Computed values

compound; symmetry; system; method; remark; calculated Eg [eV]; expt.
Cu3Sn; -; thin (001)-oriented layer, t ≈ 10 Å, outermost Sn atoms replaced with In; vdW-DF3-opt1; -; 0.00; -
Ba2TaAs3; Cmcm, no. 63; (100) slab, 6.4 Å slab; HISS; -; 0.00; -
Zr2AlSi2; -; thin (100)-oriented layer, approximately 8 Å thick, indexed in the unit cell of the ordered structure; GGA-PBEsol; -; 0.00; -
potassium hexafluoroarsenate; C2/m, no. 12; (010) slab, 11.5 Å slab; LDA; -; 5.56; -
AgTeI; C2/m, no. 12; (010) slab, 10.5 Å slab; HISS+SOC; -; 0.00; -
CoPdNi4; P3m1; (11-20) surface, 3.8 Å film; GGA-PBEsol; -; 0.00; -
Sr2TiO3F2; P4/nmm, no. 129; -; BEEF-vdW; -; 2.31; band gap 3.36 eV (powder, 295 K, diffuse reflectance)
Hf2MoPtSi2; Pmn21, no. 31; (010) slab, 13.4 Å slab; HSE; -; 0.00; -
V8Au; I4/mmm, no. 139; -; GGA-PBEsol; -; 0.00; -
Au6GeBi2; P-3m1, no. 164; (0001) slab, 12.3 Å slab; LDA; -; 0.00; -
NbWMoSe6; Cm, no. 8; two-dimensional structure, thickness 1 layer; HSE06+D3(BJ); -; 0.00; -
SrPtAuAl5; Imm2, no. 44; (100) slab, 8.2 Å slab; HSE; -; 0.00; -
Pd7InSb2; I4/mmm, no. 139; (100) slab, 4.0 Å slab; GGA-PBEsol; -; 0.00; -
Pt3Au; Pm-3m, no. 221; -; GGA-PBEsol; -; 0.00; -
MgGaAlSe2STe; P1, no. 1; -; HSE; -; 2.92; -
Ag2HgSnS3Te; Cm, no. 8; (010) slab, 8.2 Å slab; r²SCAN; -; 1.67; -
Ti2Ru3Ga; P4/mmm, no. 123; (101) slab, 11.5 Å slab; r²SCAN; -; 0.00; -
Hf5Fe4Pd; P4/mmm, no. 123; -; HSE12s; -; 0.00; -
Zr4N; -; thin (110)-oriented layer, t ≈ 11 Å, outermost Zr atoms replaced with Ti; HSEsol; -; 0.00; -
Pb3SSe2; P21/m; (010) surface, 8.5 Å film; HSEsol; -; 1.75; -
La2Sc2HfZrPt4; C222, no. 21; -; HSE; -; 0.00; -
CaNiGa2; Cmcm, no. 63; (001) slab, 6.9 Å slab; HSE; -; 0.00; -
Ta4In; C2/m; (100) surface, 6.8 Å film; GGA-PBEsol; -; 0.00; -
Y5NiAu4; P4/mmm, no. 123; (101) slab, 6.9 Å slab; HSE; -; 0.00; -
GaAl4As5; I-4m2; (100) surface, 6.0 Å film; GGA-PBEsol; -; 0.20; -
BaAg2HfSe4; I222; (001) surface, 12.7 Å film; rMS-RPBEl; -; 1.44; -
GdAu2Si2; I4/mmm, no. 139; -; PBEsol+SOC; -; 0.00; -
SrPdNiGa5; Imm2; (010) surface, 7.1 Å film; r²SCAN; -; 0.00; -
Ag; Fm-3m; (311) surface, 9.8 Å film; HSE; -; 0.00; bulk Ag (Fm-3m): band gap 0 eV (a metal, no gap)
Lu2Ni2In; P4/mbm, no. 127; -; HISS+SOC; -; 0.00; -
V7Ru; I4/mmm; (100) surface, 10.5 Å film; r2SCAN+SOC; -; 0.00; -
Pb2AlBiO6; Fm-3m, no. 225; -; SG4; doubtful: the gap is so narrow that the bands may be crossed or inverted; 0.11; -